Calculated properties

Measurements on AuCu3 (Pm-3m) at ambient pressure find a volume of 13.08 Å³/atom (diffraction).
Task: estimate the DFT (PBE) result for auricupride (AuCu3) (at 8 GPa).
Answer: average volume per atom 13 Å^3/atom

Q: What does HSE06@PBE give for Rb2BrI [No. 123]?
A: The calculated band-gap energy is 4.1 eV.

Task: estimate the DFT (PBEsol) result for tetragonal ZrOS [No. 129] (+3% uniaxial strain along [110]).
Answer: mh* (harmonic average over directions) 0.488 m_e, total energy per atom referenced to zero strain 8.975 meV per atom and uniaxial normal stress (compression negative) 7.068 GPa

Task: estimate the Stillinger-Weber (force field) result for a sheet of W2Se3S (-2% biaxial strain in its plane).
Answer: lowest ω_opt(Γ) (< 0 if imaginary) 120.6 cm^-1

Task: estimate the DFT (PBE) result for half-Heusler HfNiSn [F-43m].
Answer: electron effective mass m* 0.52 m_e

Task: estimate the PET-MAD-S 1.6 (machine-learned potential) result for zinc-blende AlP [No. 216] (+1.2% biaxial strain in the (110) plane).
Answer: lowest ω_opt(Γ) (< 0 if imaginary) 421.5 cm^-1

Task: estimate the DFT (PBEsol) result for Fe4CoNi [No. 6].
Answer: near-Fermi-level density of states (DOS, window half-width ≈ 0.2 eV) 0.933 states/eV per atom, spin polarization near EF -34.79 % and largest local spin magnetic moment μ_spin 2.505 μ_B

Q: What does r2SCAN meta-GGA give for Na3OBr [Pm-3m]?
A: The electron effective mass m* is 0.32 m_e.